First-principles data

| compound | symmetry | case | theory | remark | result | experiment |
|---|---|---|---|---|---|---|
| Mg3PdAl3Ge2 | P-62m, #189 | substitutional As on the Ge site, 8.33% As substitution | r2SCAN meta-GGA | - | lattice constant a 6.741 Å; length of lattice vector c 4.006 Å; average of the 9 shortest interatomic distances from the doping site 2.813 Å; lattice volume change on a per-atom basis -0.017 % | - |
| MgZnSi2P4 | I-4, #82 | - | r2SCAN meta-GGA | - | lattice constant a 5.526 Å; length of lattice vector c 10.43 Å | - |
| Sr3In8Sn3 | C2/m, #12 | - | DFT (PBEsol) | - | lattice constant a 14.97 Å; b lattice parameter 11.16 Å; length of lattice vector c 4.982 Å | - |
| Ni2AuCu8 | - | (001)-oriented slab, approximately 11 Å thick, indexed in the unit cell of the ordered structure | DFT (PBEsol) | - | lattice constant a 3.591 Å; b lattice parameter 13.01 Å; average nearest-neighbour interatomic distance 2.448 Å; height difference Δz between the highest and lowest atoms 10.42 Å | - |
| zircon (ZrSiO4) | - | substitutional Sb on the Si site, 1 in every 6 substituted | r2SCAN meta-GGA | - | lattice constant a 6.665 Å; length of lattice vector c 6.166 Å; average of the 4 shortest interatomic distances from the doping site 1.919 Å; lattice volume change on a per-atom basis 4.242 % | - |
| W3Si5C8 | Pm | B substituting for C (site 7 of 8), 1 in 16 | r2SCAN meta-GGA | - | lattice constant a 5.658 Å; b lattice parameter 3.137 Å; length of lattice vector c 10.39 Å; average of the 4 shortest interatomic distances from the doping site 2.063 Å; lattice volume change on a per-atom basis 1.441 % | - |
| Rb6Zr3S2F16 | P1 | close pair | DFT (PBEsol) | - | lattice constant a 7.581 Å; b lattice parameter 8.726 Å; length of lattice vector c 8.354 Å; minimum distance between the two sulfur atoms 2.091 Å | - |
| TaNb2Ge2 | P4/mbm | - | r2SCAN meta-GGA | - | lattice constant a 6.835 Å; length of lattice vector c 3.558 Å; crystallographic density Dx 10.23 g/cm3; average nearest-neighbour interatomic distance 2.608 Å; separation of the closest pair of atoms 2.571 Å | - |
| VPt2Pd | P4/mmm, #123 | - | r2SCAN meta-GGA | - | lattice constant a 3.896 Å; length of lattice vector c 3.875 Å | - |
| Ruddlesden-Popper Ba2ZrO4 | I4/mmm | Cs substituting for Ba, 1 in 10 | r2SCAN meta-GGA | - | lattice constant a 4.206 Å; length of lattice vector c 13.55 Å; average of the 9 shortest interatomic distances from the doping site 3.062 Å; lattice volume change on a per-atom basis 1.082 % | - |
| MgIrZn2 | I-4m2, #119 | substitutional Ag on the Mg site, 1 in every 9 substituted | r2SCAN meta-GGA | - | lattice constant a 3.767 Å; length of lattice vector c 8.151 Å; average of the 12 shortest interatomic distances from the doping site 2.748 Å; lattice volume change on a per-atom basis 0.202 % | - |
| CaPd4Ge2 | P4_2/mnm, #136 | substitutional Li on the Pd site, 1 in every 16 substituted | r2SCAN meta-GGA | - | lattice constant a 7.901 Å; length of lattice vector c 3.853 Å; average of the 9 shortest interatomic distances from the doping site 2.712 Å; lattice volume change on a per-atom basis -0.014 % | - |
| Zr3RhCo2Ga3 | P-62m, #189 | - | r2SCAN meta-GGA | - | lattice constant a 7.032 Å; length of lattice vector c 3.331 Å; crystallographic density Dx 8.189 g/cm3; average nearest-neighbour interatomic distance 2.610 Å; separation of the closest pair of atoms 2.551 Å | - |
| Ba4Ir2O9 | P-3m1, #164 | substitutional Cl on the O site (5-fold site), 1 in every 18 substituted | r2SCAN meta-GGA | - | lattice constant a 5.885 Å; length of lattice vector c 8.215 Å; average nearest-neighbor distance at the doped site 2.413 Å; lattice volume change on a per-atom basis 2.661 % | - |
| HfPbS2Te2 | - | sheet | r2SCAN meta-GGA | - | lattice constant a 3.954 Å; b lattice parameter 6.813 Å; average nearest-neighbour interatomic distance 2.673 Å; height difference Δz between the highest and lowest atoms 3.757 Å; mean Pb–neighbor distance (4 nearest neighbors) 2.812 Å | - |
| Ti4C3N | Pm-3m, #221 | - | r2SCAN meta-GGA | - | lattice constant a 4.307 Å | - |
| ordered GaTe0.375Se0.625 | Cm, #8 | - | r2SCAN+D3(BJ) | - | lattice constant a 16.56 Å; b lattice parameter 3.885 Å; length of lattice vector c 13.41 Å; crystallographic density Dx 5.183 g/cm3; average nearest-neighbour interatomic distance 2.480 Å; β (conventional cell) 97.55 degrees | - |
| Sr2SiO4 | P2_1/m, #11 | - | HSE06 hybrid DFT | - | lattice constant a 5.559 Å; b lattice parameter 5.739 Å; length of lattice vector c 6.923 Å; crystallographic density Dx 4.246 g/cm3; average nearest-neighbour interatomic distance 1.880 Å; β (conventional cell) 108.8 degrees | Sr2SiO4 (orthorhombic, Pnma): density 4.5 g/cm³ (298 K) |
| sinoite (Si2N2O) | - | substitutional Ru on the Si site, 12.5% Ru substitution | HSE06 hybrid DFT | - | lattice constant a 9.105 Å; b lattice parameter 5.529 Å; length of lattice vector c 4.885 Å; average of the 4 shortest interatomic distances from the doping site 1.899 Å; lattice volume change on a per-atom basis 3.402 % | - |
| YCuMnGe2 | I-4m2, #119 | - | r2SCAN meta-GGA | - | lattice constant a 4.052 Å; length of lattice vector c 10.62 Å | - |
| Hf8C3N2 | C2/m, #12 | - | r2SCAN meta-GGA | - | lattice constant a 11.23 Å; b lattice parameter 6.471 Å; length of lattice vector c 5.646 Å | - |
| EuNiSi2 | Cmcm, #63 | substitutional Hf on the Eu site, 1 in every 8 substituted | DFT (PBEsol) | not the ground state | lattice constant a 4.031 Å; b lattice parameter 16.22 Å; length of lattice vector c 3.975 Å; average of the 15 shortest interatomic distances from the doping site 3.038 Å; lattice volume change on a per-atom basis -2.185 % | - |
| YWB4 | Pbam, #55 | - | r2SCAN meta-GGA | - | lattice constant a 6.032 Å; b lattice parameter 11.65 Å; length of lattice vector c 3.621 Å; crystallographic density Dx 8.249 g/cm3; average nearest-neighbour interatomic distance 2.029 Å; separation of the closest pair of atoms 1.758 Å | a = 6.03, b = 11.651, c = 3.606 Å (single crystal, single-crystal X-ray diffraction, on the paper's own axes) |
| Sr8Pd5Au | I-4 | - | r2SCAN meta-GGA | - | lattice constant a 9.433 Å; length of lattice vector c 9.386 Å | - |